DFT results

At the DFT-r2SCAN level, tetragonal Mg7Au2Sn in I4/mmm, No. 139 shows a volume of 21.7 A^3/atom.
At the r2SCAN+rVV10 level, orthorhombic KP in P2_12_12_1, No. 19 shows a volume of 27.1 A^3/atom. Experimentally, KP (P212121) has a volume of 27.59 Å³/atom (diffraction).
At the DFT-r2SCAN level, cubic Er3InN in Pm-3m, No. 221 shows a volume of 21.2 A^3/atom. In experiments on it, the volume is 21.25 Å³/atom (diffraction).
According to r2SCAN+rVV10, orthorhombic La3InTe6 in Pnnm, No. 58 has a volume of 33.1 A^3/atom.
At the DFT-r2SCAN level, triclinic Ag5In2Cl12 in P-1, No. 2 shows a volume of 25.3 A^3/atom.
At the DFT-HSE06 level, InSnBr3 in R3c shows a volume of 41.3 A^3/atom.
According to DFT-r2SCAN, tetragonal TbZnPO in P4/nmm, No. 129 has a volume of 16.4 A^3/atom.
At the r2SCAN+rVV10 level, KSmS2 in R-3m shows a volume of 26.6 A^3/atom. As measured, KSmS2 (R-3m) has a volume of 26.78 Å³/atom (293 K, diffraction).
At the DFT-r2SCAN level, orthorhombic Ca3Cu3Ga8 in Immm, No. 71 shows a volume of 17.8 A^3/atom.
According to DFT-HSE06, orthorhombic Cd2ZnTe3 in Imm2, No. 44 has a volume of 33.1 A^3/atom.
According to DFT-r2SCAN, LaCuAl3 in I4mm has a volume of 19.6 A^3/atom.
At the r2SCAN+rVV10 level, trigonal Ag25Bi3O18 in P-3, No. 147 shows a volume of 15.6 A^3/atom. Experiment gives Ag25Bi3O18 (P-3) a volume of 15.77 Å³/atom (diffraction).
According to r2SCAN+rVV10, trigonal Pb2Sb2Te4S in P-3m1, No. 164 has a volume of 31.6 A^3/atom.
According to r2SCAN+rVV10, Sr2Au2Sn in Immm has a volume of 26.9 A^3/atom.
According to HSEsol, tetragonal LaVO4 in I4_1/amd, No. 141 has a volume of 14.8 A^3/atom. When LaVO4 (P21/c) is measured, the volume is 13.90 Å³/atom (293 K, diffraction).
According to r2SCAN+rVV10, rhombohedral In3S2 in R-3m, No. 166 has a volume of 24.3 A^3/atom.
According to r2SCAN+rVV10, orthorhombic Bi3SiS6 in Cmc2_1, No. 36 has a volume of 24.7 A^3/atom.
According to DFT-r2SCAN, rhombohedral MgIn2N2 in R-3m, No. 166 has a volume of 14.6 A^3/atom.
According to DFT-r2SCAN, SrCu2Ga in R-3m has a volume of 20.7 A^3/atom. Experimentally, SrCu2Ga (R-3m) has a volume of 20.96 Å³/atom (diffraction).
According to DFT-r2SCAN, Ho6TaO12 in R-3 has a volume of 13.3 A^3/atom.
According to DFT-r2SCAN, orthorhombic YRh3As2 in Pmmn, No. 59 has a volume of 16.7 A^3/atom.
At the DFT-r2SCAN level, cubic V2MoOs in Fm-3m, No. 225 shows a volume of 13.8 A^3/atom.
At the r2SCAN+rVV10 level, monoclinic ordered Hf0.2Ti0.8Te2 in C2/m, No. 12 shows a volume of 28.0 A^3/atom.
According to DFT-r2SCAN, orthorhombic SrSi6N8 in Imm2, No. 44 has a volume of 11.7 A^3/atom. In the lab, it shows a volume of 11.64 Å³/atom (diffraction).
At the r2SCANh level, hatchite (TlAgPbAs2S5) shows a volume of 24.8 A^3/atom.
According to r2SCAN+U, triclinic AgCoF6 in P-1, No. 2 has a volume of 13.1 A^3/atom.
At the DFT-r2SCAN level, tetragonal LaCoGe in P4/nmm, No. 129 (no spin) shows a volume of 20.7 A^3/atom. In experiments on LaCoGe (P4/nmm), the volume is 20.60 Å³/atom (diffraction).
According to r2SCAN+rVV10, cubic Cs2NaScI6 in Fm-3m, No. 225 has a volume of 42.0 A^3/atom.
At the DFT-r2SCAN level, monoclinic Ti5MoN6 in C2/m, No. 12 shows a volume of 9.6 A^3/atom.
At the DFT-r2SCAN level, orthorhombic BaY2NiO5 in Immm, No. 71 shows a volume of 13.6 A^3/atom. In the lab, BaY2NiO5 (Immm) shows a volume of 13.63 Å³/atom (diffraction).
According to DFT-r2SCAN, tetragonal PdAu4In2 in I4/mmm, No. 139 has a volume of 18.2 A^3/atom.
According to DFT-r2SCAN, tetragonal Hf3Tc2Tl in P4/mmm, No. 123 has a volume of 18.9 A^3/atom.